DFT results

trigonal Ga3PAsSb in #156 was studied in DFT (PBE), where its E_form equals -0.25 eV/atom. hexagonal AlSrGe in #187 was studied in PET-OMat-S (machine-learned potential), where its E_form equals -0.47 eV/atom. Within DFT (PBE), cubic PbTiO3 in Pm-3m is found to have an E_form of -2.25 eV/atom. In the lab, PbTiO3 (P4mm) shows a formation enthalpy of -1191 kJ/mol, or -2.468 eV/atom (single crystal, 298 K, Knudsen effusion mass spectrometry with DSC heat capacities). Within DFT (PBE), ZrN in P-6m2 is found to have an E_form of -1.37 eV/atom. When ZrN (Fm-3m) is measured, the formation enthalpy is -87 kcal/mol (298 K). α-BiB3O6 in #5 was studied in WC (remark: doubtful: it includes the strain energy of another functional's geometry), where its E_form equals -2.19 eV/atom. Within r2SCAN meta-GGA, BaSrTi2O6 in P4/mmm (remark: doubtful: it includes the strain energy of another functional's geometry) is found to have an E_form of -3.45 eV/atom. Within DFT (PBEsol), Pd2GeSi in P21/m is found to have an E_form of -0.56 eV/atom. Within vdW-DF, tetragonal Al5Ga2InN8 in #111 (remark: doubtful: it includes the strain energy of another functional's geometry) is found to have an E_form of -1.15 eV/atom. CsCl-type TlI in #221 was studied in r2SCAN meta-GGA, where its E_form equals -0.85 eV/atom. As measured, TlI (Cmcm) has a formation enthalpy of -29.7 kcal/mol (298 K). β-Sn3N4 was studied in PBE+D3(BJ) (remark: doubtful: it includes the strain energy of another functional's geometry), where its E_form equals 0.22 eV/atom. hexagonal GaB3N2P2 in #187 was studied in r2SCAN+rVV10 (remark: doubtful: it includes the strain energy of another functional's geometry), where its E_form equals 0.06 eV/atom. orthorhombic V2TaNbSi4 in #25 was studied in r2SCAN meta-GGA (remark: doubtful: it includes the strain energy of another functional's geometry), where its E_form equals -0.28 eV/atom. orthorhombic TaBiPb2O6 in #25 was studied in DFT-LDA (remark: doubtful: it includes the strain energy of another functional's geometry), where its E_form equals -1.92 eV/atom. orthorhombic NiCo4Fe5 in #65 was studied in PET-OMat-S (machine-learned potential), where its E_form equals -0.03 eV/atom. Within PET-OMat-S (machine-learned potential), Ir3Co5 in Cmm2 is found to have an E_form of 0.04 eV/atom. Within DFT (PBE), tetragonal BiYO2Te in #107 is found to have an E_form of -1.89 eV/atom. Within TPSS, tetragonal CoPtFeMn in #99 is found to have an E_form of -0.14 eV/atom. rhombohedral AlGaIn2O6 in #146 was studied in SevenNet-0+D3(BJ) (machine-learned potential), where its E_form equals -2.06 eV/atom. Within DFT (PBEsol), alpha-CdSO4 is found to have an E_form of -1.44 eV/atom. Experimentally, CdSO4 (Pmn21) has a formation enthalpy of -933.2 kJ/mol (powder, standard thermochemical table). Within r2SCAN meta-GGA, orthorhombic ordered PbS0.25Se0.75 in #47 is found to have an E_form of -0.68 eV/atom. Within DFT (PBE), tetragonal TiZrPb2O6 in #99 (remark: doubtful: it includes the strain energy of another functional's geometry) is found to have an E_form of -2.38 eV/atom. Within r2SCAN+rVV10+SOC, tetragonal Cd3SeTe2 in #119 is found to have an E_form of -0.57 eV/atom. Fe2CoNi2 in R-3m was studied in MACE-MPA-0 (machine-learned potential), where its E_form equals 0.02 eV/atom. Al4PN3 in P-43m was studied in r2SCAN meta-GGA, where its E_form equals -1.14 eV/atom.